| Crystal | Symmetry | System | observed | Theory | Remark | Result |
|---|---|---|---|---|---|---|
| cubic potassium bismuthide | - | - | - | HSE06+D3(BJ) | - | calculated E_g (direct) 0.682 eV |
| trigonal barium antimonate (BaSb2O6) | P-31m, #162 | under biaxial strain of +2.4% in the (0001) plane | - | CHGNet 0.3.0 (machine-learned potential) | without LO-TO splitting | highest-frequency Γ mode without LO–TO splitting 566 cm-1 |
| LaTeCl | P4/nmm | -2.4% uniaxial strain along [110] | - | DFT (r2SCAN) | - | strain averaged over the two transverse directions 0.561 % |
| monoclinic ordered Sc0.25Al0.75N | Cm, #8 | under biaxial strain of +1% in the (100) plane | - | PET-OMat-S (machine-learned potential) | - | strain energy 2.324 meV per atom; average in-plane stress (tensile positive) 3.092 GPa |
| orthorhombic tantalum pentoxide (Ta2O5) | Pmmn, #59 | - | Ta2O5 (Pmmm): volume 12.73 Å³/atom (diffraction) | DFT (PBE) | - | volume per atom 13.9 Å^3/atom |
| Cd2ZnS2Se | I-4m2 | +1% biaxial strain in the (001) plane | - | Stillinger-Weber (force field) | - | volume per atom 24.1 Å^3/atom |
| trigonal YScInN3 | P3m1, #156 | strained +3% in shear between [11-20] and [1-100] | - | PET-OMat-S (machine-learned potential) | - | strain energy 4.004 meV per atom; shearing stress 3.254 GPa |
| tetragonal Na2FBr | P4/mmm, #123 | - | - | DFT-LDA | - | volume per atom 19.2 Å^3/atom |
| monoclinic Pt7Cu3 | C2, #5 | - | - | PET-OMat-S (machine-learned potential) | - | G_Hill 57.74 GPa; Young's modulus (Voigt–Reuss–Hill average) 158.8 GPa |
| delta2-molybdenum mononitride | - | - | - | DFT (PBEsol) | - | electronic DOS in a window of about ±0.2 eV centered on the Fermi energy 0.456 states/eV per atom; average Fermi velocity 7.081 10⁵ m/s |
| rhombohedral V2MnCoP2 | R3m, #160 | - | - | MACE-MPA-0 (machine-learned potential) | without LO-TO splitting | highest-frequency Γ mode without LO–TO splitting 342 cm-1 |
| MoSSe | P-6m2 | +1% uniaxial strain along [11-20] | - | GFN1-xTB (tight binding) | doubtful: it relaxed to a cell whose proportions differ from the given one's by over 8% | orientationally averaged effective hole mass (harmonic average) 1.443 m_0; strain energy 0.741 meV per atom; axial stress under uniaxial loading (tensile positive) 1.224 GPa |